{"compound": "orthorhombic Tl2RuO4", "space_group": "Pnma", "method": "r²SCAN", "average volume per atom [Å^3/atom]": 19.2}
{"compound": "NaAu3Ga4S8", "space_group": "P2", "method": "r2SCANh", "average volume per atom [Å^3/atom]": 22.4}
{"compound": "cubic ErZr3Ru4", "space_group": "Im-3m", "method": "r²SCAN", "average volume per atom [Å^3/atom]": 17.6}
{"compound": "orthorhombic RbCu2TaTe4", "space_group": "Pma2", "method": "r²SCAN", "average volume per atom [Å^3/atom]": 34.9}
{"compound": "rhombohedral RbNbO3", "space_group": "R3m", "system": "NM calculation", "method": "r2SCAN+rVV10", "average volume per atom [Å^3/atom]": 13.5, "measured": "RbNbO3 (P-1): volume = 17.27 Å³/atom (diffraction)"}
{"compound": "cubic Ti4Fe5Sb4", "space_group": "P-43m", "method": "r²SCAN", "average volume per atom [Å^3/atom]": 16.6}
{"compound": "orthorhombic P2O5", "space_group": "Fdd2", "method": "HSE06", "average volume per atom [Å^3/atom]": 13.1, "measured": "volume = 12.45 Å³/atom (diffraction)"}
{"compound": "Sc2OS", "space_group": "R3m", "method": "r²SCAN", "average volume per atom [Å^3/atom]": 14.3}
{"compound": "orthorhombic TiGeSi", "space_group": "Fdd2", "method": "r²SCAN", "average volume per atom [Å^3/atom]": 14.9}
{"compound": "tetragonal Ni5SbAs", "space_group": "P4/mmm", "method": "r²SCAN", "average volume per atom [Å^3/atom]": 12.8}
{"compound": "trigonal Mg3Bi2", "method": "r²SCAN", "average volume per atom [Å^3/atom]": 27.9}
{"compound": "Li3LaTi2Nb2O12", "space_group": "R3", "method": "r²SCAN", "average volume per atom [Å^3/atom]": 10.8}
{"compound": "orthorhombic CdAl2S4", "space_group": "Imma", "method": "r²SCAN", "average volume per atom [Å^3/atom]": 24.1, "measured": "CdAl2S4 (I-4): volume = 22.82 Å³/atom (diffraction)"}
{"compound": "InGe2P", "space_group": "Pmn21", "method": "r2SCAN+rVV10", "average volume per atom [Å^3/atom]": 24.0}
{"compound": "orthorhombic SrLaCuS3", "space_group": "Pnma", "method": "HSE06", "average volume per atom [Å^3/atom]": 22.4}
{"compound": "cubic YMg3Hf12C4N12", "space_group": "Im-3m", "method": "r²SCAN", "average volume per atom [Å^3/atom]": 11.8}